crystal, space group, case, method, remark, result, measured
Nb, Im-3m, -, DFT (PBEsol), -, bulk modulus K 188 GPa, bulk modulus = 168 GPa (bcc)
Ruddlesden–Popper Sr3Ir2O7, #68, [100] axis strained uniaxially by +1%, DFT (PBEsol), -, volume per atom 13.0 Å3/atom, -
zinc-blende magnesium monoxide, -, -, HSE06@PBE, -, calculated E_gap 5.26 eV, "MgO (magnesia, Fm-3m): band gap = 7.8 eV"
magnesium scandium aluminum oxide MgScAlO4, #160, under 4 GPa, AM05, -, calculated lowest direct bandgap 4.542 eV, -
silver strontium nitride AgSrN, #131, -, DFT (PBE), -, "elastic stiffness constant C44 25.23 GPa; isotropic Poisson ratio (VRH) 0.285; polycrystalline longitudinal sound velocity 4.448 km s⁻¹; speed of sound (shear waves, polycrystal) 2.438 km s⁻¹; Debye characteristic temperature from elastic data 297.1 K", -
Mg-Ag compound MgAg2, #63, -, r²SCAN+D4, -, DOS near EF (about ±0.2 eV) 0.303 states/eV per atom, -
As2 In4 P1 Sb1, #8, (001)-plane biaxial strain: -2.25%, MACE-MPA-0 (machine-learned potential), -, volume per atom 29.7 Å3/atom, -
barium strontium manganese oxide BaSrMn2O6, #187, [1-100] axis strained uniaxially by -2.4%, r2SCAN meta-GGA, not the ground state, electron band mass 0.94 mₑ, -
S1 Se1 Zr1, #156, -, GW (G0W0 from PBE), -, calculated E_gap 1.12 eV, "S1 Se1 Zr1 (alloy, P-3m1): band gap = 1.32 eV (optical absorption)"
CoNi3Si8, Pm-3m, -, SevenNet-0 (machine-learned potential), -, E_f -0.41 eV/atom, -
Al4 As1 P3, #215, (111)-plane biaxial strain: +1.5%, DFT (PBEsol), without LO-TO splitting, ω_max(Γ) 417 cm^-1, -
alpha-germanium, -, -, r2SCAN meta-GGA, -, volume per atom 22.9 Å3/atom, "volume = 22.63 Å³/atom (298 K, diffraction)"
manganese bismuth oxide MnBi2O4, #130, -, PBE+U, -, net spin moment 0.00 Bohr magnetons per atom, -
strontium calcium zirconium oxide SrCaZr2O6, #225, -, DFT (PBEsol), -, E_f -3.29 eV/atom, -
Pd-Ag-Sn compound Pd3Ag3Sn2, #25, -, DFT (PBE), -, E_f -0.24 eV/atom, -
magnesium metasilicate ilmenite, -, under 2.5 GPa, PET-OMat-S (machine-learned potential), -, relative enthalpy ΔH vs. the Cm polymorph -248.4 meV per atom, -